| crystal | symmetry | system | theory | remark | cell volume per atom [A^3/atom] | expt. |
|---|---|---|---|---|---|---|
| orthorhombic TiTaGe2Si2 | #22 | - | GGA-PBEsol | - | 14.9 | - |
| cubic Ba2ZrSnO6 | #225 | - | r²SCAN | - | 14.5 | - |
| RuMo | P-6m2 | - | GGA-PBEsol | - | 14.3 | - |
| orthorhombic Hf2ZrNbSi4 | #47 | external pressure of 12 GPa | r²SCAN | - | 15.8 | - |
| CdZnO2 | R3m | - | GGA-PBEsol | - | 13.9 | - |
| In3GaSe3S | P3m1 | - | PET-OMat-S+D3(BJ) (machine-learned potential) | - | 27.4 | - |
| tetragonal NiAgCu2 | #119 | ε_[110] = +1.2%, uniaxial | PET-MAD-S 1.6 (machine-learned potential) | - | 12.7 | - |
| orthorhombic lead zirconate | #38 | - | PW91 | - | 15.0 | volume = 14.36 Å³/atom (diffraction) |
| monoclinic In3GaPAs3 | #6 | - | SCAN | - | 26.1 | - |
| trigonal Hf4Nb | #164 | external pressure of 0.5 GPa | MACE-MPA-0 (machine-learned potential) | - | 21.6 | - |
| rhombohedral barium titanate | - | +2.4% equibiaxial strain in (0001) | rigid-ion Morse (force field) | doubtful | 13.3 | unstrained BaTiO3 (R3m): volume = 12.84 Å³/atom (diffraction) |
| loellingite iron diarsenide | - | - | MACE-MPA-0+D3(BJ) (machine-learned potential) | - | 14.4 | volume = 15.19 Å³/atom (diffraction) |
| Nb2AlC MAX phase | - | - | BLYP | - | 15.3 | - |
| rock-salt RbBr | Fm-3m | at 1 GPa | LDA | - | 35.5 | RbBr (Fm-3m) at ambient pressure: volume = 40.65 Å³/atom (diffraction) |
| trigonal SnSi5 | #156 | - | GGA-PBEsol | - | 22.2 | - |
| La2LuAlO6 | C2/m | - | SevenNet-0 (machine-learned potential) | - | 12.9 | - |